Calculated properties

monoclinic Ge8SiSn (Cm, #8), (001) biaxial strain, ε = +1.5% by SevenNet-0 (machine-learned potential) → volume 25 Å3/atom
B4N3Sb (P3m1) by LDA → density of states N(E) averaged over approximately EF ± 0.2 eV 0.118 states/eV per atom
wurtzite GaAs (P63mc) by GFN1-xTB (tight binding) → lowest zone-center optical phonon frequency (negative if imaginary) 47.00 1/cm
HgGeO3 (R32) by LDA → volume 11 Å3/atom
InAs (P63/mmc) by HSEsol → calculated band gap 0.0 eV [observed: InAs (sphalerite, F-43m): band gap 0.36 eV (at Γ)]
rutile vanadium dioxide (P42/mnm, #136), nonmagnetic calculation by PBE → volume 10 Å3/atom [observed: VO2 (P42/mnm): volume 9.77 Å³/atom (diffraction)]
tetragonal AlGa7P8 (P-4m2, #115), at the lattice parameters of Ga7AlAs8 by rSCAN → calculated band gap 1.5 eV
trigonal Al3As2P (P3m1, #156) by PBE+D3(BJ) → single-crystal elastic constant C13 40.85 GPa, single-crystal elastic constant C33 152.4 GPa, single-crystal elastic constant C44 37.23 GPa, Hill-averaged Poisson ratio 0.270, Vickers hardness (empirical model) 6.404 GPa, polycrystalline longitudinal elastic wave velocity vl 6.385 km s⁻¹